Simulation summary

Calculations on rhombohedral Bi₂O₆SrZr (R3, rhombohedral) with DFT-r2SCAN yield a directionally averaged hole effective mass (harmonic mean) of 3.705 m0.

With DFT-r2SCAN, we obtain for triclinic GaGeKS₃Se (P1, triclinic) an effective mass of electrons of 0.50 m0.

Calculations on L12 InPt₃ (ε_[111] = +2.25%, uniaxial) with DFT-PBEsol yield a cell volume per atom of 16.1 Å³ per atom. When unstrained InPt3 (Pm-3m) is measured, the volume is 15.86 Å³/atom (diffraction).

Calculations on tetragonal O₆SbScSr₂ (I4/m, tetragonal) ((110) biaxial strain, ε = +1.6%) with DFT-PBEsol yield a cell volume per atom of 13.2 Å³ per atom.

With r2SCAN0, we obtain for trigonal ordered Ga₀.₅Al₀.₅N (P3m1, trigonal) a theoretical band gap of 5.25 eV.

With DFT-PBEsol, we obtain for tetragonal Ca₂LaMg₃ (P4/mmm, tetragonal) a cell volume per atom of 30.2 Å³ per atom.

With PET-OMat-S (machine-learned potential), we obtain for tetragonal HfMoNiTi (P4mm, tetragonal) a formation enthalpy of -0.27 eV atom⁻¹.

Calculations on monoclinic Cd₂Rb₂S₄Sr (C2/m, monoclinic) with DFT-r2SCAN yield a theoretical lowest direct bandgap of 2.191 eV.

Calculations on tetragonal Br₃CsPb (I4/mcm, tetragonal) ((110)-plane biaxial strain: +1.6%, cell clamped out of plane) with DFT-PBEsol yield a mean clamped-ion dielectric constant of 4.524 and a n_avg (long-wavelength limit, mean over directions) of 2.127.

With DFT-PBEsol, we obtain for tetragonal GeSi₃TiW (P4mm, tetragonal) a C33 of 371.1 GPa, a C44 of 187.1 GPa, a ħω_p (directional average) of 4.537 eV, an ab-plane unscreened plasma frequency of 4.902 eV, a ħω_p,c of 3.701 eV and a direction-averaged resistivity scaling figure of merit (ρ_0λ) of 14.31 10⁻¹⁶ Ω m².

Calculations on rhombohedral FrI₂K (R-3m, rhombohedral) ((0001) biaxial strain, ε = +1.5%) with DFT-PBEsol yield a lowest zone-centre optic mode frequency (negative when imaginary) of 45.63 cm⁻¹, a mean clamped-ion dielectric constant of 2.975, a n_avg (long-wavelength limit, mean over directions) of 1.725 and a signed birefringence (n_ε − n_ω) of 0.011.

With DFT-r2SCAN, we obtain for rhombohedral Ag₄As₂Ba (R-3m, rhombohedral) a ρ_calc of 7.687 g/cm^3, an average nearest-neighbour interatomic distance of 2.784 angstrom, a lattice parameter a of 4.611 angstrom, a c-axis length of 25.29 angstrom and an average distance from the Ag site to its first coordination shell of 3.044 angstrom.

With DFT-HSE06, we obtain for tetragonal AgCuIn₂S₄ (I-4, tetragonal) a theoretical lowest direct bandgap of 1.318 eV.

With SCAN+rVV10, we obtain for Nb2CrMn (Fm-3m) (+2% uniaxial strain along [001], other dimensions held) a D(E) averaged from about 0.2 eV below to about 0.2 eV above E_F of 0.831 states/eV per atom, a mean magnitude of the group velocity on the Fermi surface of 4.074 10⁵ m/s, a strain energy per atom of 6.847 meV/atom and an axial stress under uniaxial loading (tensile positive) of 7.784 GPa.

With PET-MAD-S 1.6 (machine-learned potential), we obtain for tetragonal BCLa₄Pd₂Zn₂ (I4/mmm, tetragonal) a cell volume per atom of 23.2 Å³ per atom.

With PET-OMat-S (machine-learned potential), we obtain for Ru3NiSi2 (P-4m2) a bulk modulus of 203 GPa.

Calculations on hexagonal InKO₂ (P6₃/mmc, hexagonal) with MACE-MPA-0 (machine-learned potential) yield a C44 of 30.09 GPa, a ν_H of 0.277, a polycrystalline P-wave velocity of 5.183 km/s, a S-wave velocity of the polycrystalline material of 2.881 km/s and a Debye temperature (elastic) of 385.9 K.

With DFT-r2SCAN, we obtain for hexagonal CsLuS₂ (P6₃/mmc, hexagonal) (remark: without LO-TO splitting) a highest optical phonon frequency at Γ of 289 cm⁻¹.

Calculations on hcp Ru (ε_[11-20] = -3%, uniaxial) with GFN1-xTB (tight binding) yield a lowest zone-centre optic mode frequency (negative when imaginary) of 153.5 cm⁻¹.

With HLE16, we obtain for rhombohedral Ag₃K₃Sb₂ (R-3m, rhombohedral) a directionally averaged hole effective mass (harmonic mean) of 0.925 m0.

Calculations on ScAgCd2 (Fm-3m) (-0.8% biaxial strain in the (111) plane) with DFT-PBEsol yield a lowest zone-centre optic mode frequency (negative when imaginary) of 108.7 cm⁻¹.

Calculations on orthorhombic B₄Mo₂Ti (Immm, orthorhombic) with DFT-HSE06 yield a D(E) averaged from about 0.2 eV below to about 0.2 eV above E_F of 0.280 states/eV per atom.

Calculations on tetragonal GaNbNi₂ (P4/mmm, tetragonal) with DFT-HSE06 yield a theoretical band gap of 0.00 eV. As measured, GaNbNi2 (Fm-3m) has a band gap of 0 eV (a metal, no gap).

With evGW0@PBEsol, we obtain for HfZr2Se6 (P-31m) a theoretical band gap of 1.10 eV.

With r2SCAN+rVV10, we obtain for rhombohedral As₄In₄SZn (R3m, rhombohedral) (remark: doubtful: the gap is so narrow that the bands may be inverted) an effective mass of electrons of 0.03 m0.

With DFT-PBEsol, we obtain for CaCuCN (P4/nmm) a bulk resistivity at room temperature of 32.5 μΩ·cm.

With r2SCAN+rVV10, we obtain for rhombohedral FeKLu₂Se₆ (R-3, rhombohedral) a D(E) averaged from about 0.2 eV below to about 0.2 eV above E_F of 0.598 states/eV per atom, a spin polarization near the Fermi level of 44.17 % and a maximum spin magnetic moment on a single atom of 3.484 μ_B.

With mBEEF, we obtain for VTe2 (P-3m1) (+3.6% shear strain between [1-100] and [0001]) (remark: doubtful: the cells may be in different spin or electronic states, so their differences needn't come from the stated change) a net magnetic moment μ of 0.46 μ_B/atom.

Calculations on V2C (R-3m) with GAM (remark: without LO-TO splitting) yield a highest optical phonon frequency at Γ of 688 cm⁻¹.

Calculations on monoclinic Al₈As₄P₃Sb (Pm, monoclinic) with DFT-r2SCAN yield a directionally averaged hole effective mass (harmonic mean) of 0.319 m0 and a highest Γ-point phonon frequency of the simulation cell of 446.5 cm⁻¹.

Calculations on tetragonal Co₂Lu (I4₁/amd, tetragonal) with optB88-vdW yield a net magnetic moment μ of 0.52 μ_B/atom.

With DFT-PBEsol, we obtain for rhombohedral O₂SrV (R-3m, rhombohedral) (remark: not the ground state) a cell volume per atom of 12.3 Å³ per atom.